DFT results

Q: What does r²SCAN give for lead(II) chloride in P2_1/m?
A: The computed band gap is 3.8 eV.
Experimentally, PbCl2 (orthorhombic, Pnma) has a band gap of 4.86 eV (5 K, from n=1 and n=2 excitons, assumed hydrogenic, exciton series).

Task: estimate the TASK result for Ga2N4SnZn in Pm.
Answer: computed band gap 1.1 eV

Q: What does non-SCC DFTB+LJ (tight binding) give for BN in Fmm2 (+1.5% shear strain between [100] and [010])?
A: The computed band gap is 3.7 eV.
When unstrained BN (hexagonal, P63/mmc) is measured, the band gap is 6.0 eV (direct).

Q: What does HSE06 give for copper selenophosphate in P-43m (ε_biax = -0.5% in the (001) plane) (remark: doubtful)?
A: The computed band gap is 0.3 eV.
Measurements on unstrained Cu3PSe4 (Pmn21) find a band gap of 1.35 eV (optical band gap).